Simulation summary

chalcopyrite magnesium silicon phosphide (space group I4̄2d, #122), -1.6% uniaxial strain along [001]
functional: DFT (PBEsol)
remark: without LO-TO splitting
highest phonon wavenumber at q = 0 (without LO–TO splitting): 483 cm-1

ZrGeTe (space group P4/nmm), -2.4% uniaxial strain along [001]
functional: r2SCAN+rVV10
remark: without LO-TO splitting
highest phonon wavenumber at q = 0 (without LO–TO splitting): 249 cm-1

4H-GeC (space group P63mc), +2% biaxial strain in the (0001) plane, other dimensions held
functional: r2SCAN meta-GGA
remark: without LO-TO splitting
highest phonon wavenumber at q = 0 (without LO–TO splitting): 763 cm-1

orthorhombic ScPb₂TaO₆ (space group Amm2, #38), -1% biaxial strain in the (001) plane
functional: DFT (PBE)
remark: without LO-TO splitting
highest phonon wavenumber at q = 0 (without LO–TO splitting): 739 cm-1
lab value: unstrained ScPb2TaO6 (Fm-3m): highest zone-centre phonon = 830 cm⁻¹ (Raman scattering)

rhombohedral lithium bismuthate (space group R3̄c, #167), on the lattice of LiNbO3
functional: DFT (PBEsol)
remark: without LO-TO splitting
highest phonon wavenumber at q = 0 (without LO–TO splitting): 746 cm-1

Na2Hf3Cl8 (space group R-3m)
functional: SevenNet-0 (machine-learned potential)
remark: without LO-TO splitting
highest phonon wavenumber at q = 0 (without LO–TO splitting): 268 cm-1

rhombohedral ordered Hg₀.₅Zn₀.₅S₀.₅Te₀.₅ (space group R3m, #160), at 2 GPa
functional: PET-MAD-S 1.6 (machine-learned potential)
remark: without LO-TO splitting
highest phonon wavenumber at q = 0 (without LO–TO splitting): 302 cm-1

orthorhombic Pb₃ZrTi₂O₉ (space group Cmmm, #65)
functional: MACE-MPA-0 (machine-learned potential)
remark: without LO-TO splitting
highest phonon wavenumber at q = 0 (without LO–TO splitting): 797 cm-1

rhombohedral B₅P₃As₂ (space group R3m, #160), +3% uniaxial strain along [0001], other dimensions held
functional: DFT (PBEsol)
remark: without LO-TO splitting
highest phonon wavenumber at q = 0 (without LO–TO splitting): 749 cm-1

trigonal ordered Mg₀.₅Cd₀.₂₅Zn₀.₂₅O (space group P3m1, #156)
functional: DFT (PBEsol)
remark: without LO-TO splitting
highest phonon wavenumber at q = 0 (without LO–TO splitting): 620 cm-1

CdHgSSe (space group R3m), -1.5% uniaxial strain along [0001]
functional: Stillinger-Weber (force field)
remark: without LO-TO splitting
highest phonon wavenumber at q = 0 (without LO–TO splitting): 347 cm-1

tetragonal tungsten digermanide (space group I4/mmm, #139), +1% biaxial strain in the (100) plane
functional: r2SCAN meta-GGA
remark: without LO-TO splitting
highest phonon wavenumber at q = 0 (without LO–TO splitting): 265 cm-1